Crystal, Space group, Theory, Result, experimental value
SrP2N4, "Imm2, no. 44", r2SCAN meta-GGA, calculated band gap Eg 5.06 eV, -
RbFeHfF7, Amm2, r2SCAN meta-GGA, theoretical density 5.13 g cm⁻³; formation energy with respect to competing phases 57 meV/atom; cohesion energy 5.15 eV atom⁻¹, -
PdTi2O6, P-31m, r2SCAN+rVV10, ΔHf -2.23 eV atom⁻¹, -
Sr3Cr2O8, R-3m, DFT (PBE), largest local moment 0.72 Bohr magnetons; magnetization 0.13 T; abs(P(EF)) 100 %; energy change from FM to the most stable non-FM ordering 10 meV per magnetic atom, "Sr3Cr2O8 (monoclinic, orbitally ordered, C2/c): saturation moment per atom = 0.1515 μB (single crystal, in a saturating field, 1.5 K, pulsed high-field magnetisation)"
FeBiSr2O6, "R3, no. 146", r2SCAN+U, theoretical density 6.44 g cm⁻³; formation energy with respect to competing phases 136 meV/atom, -
TaTiSb, "I4/mmm, no. 139", DFT (PBE), ΔHf -0.32 eV atom⁻¹, -
Cs3PdH3, P4/mmm, r2SCAN+rVV10, volume 27.5 Å³ per atom, -
Ho2O3, C2/m, r2SCAN meta-GGA, theoretical density 9.33 g cm⁻³; formation energy with respect to competing phases 32 meV/atom, "Ho2O3 (cubic, Ia-3): density = 8.41 g/cm³ (theoretical density)"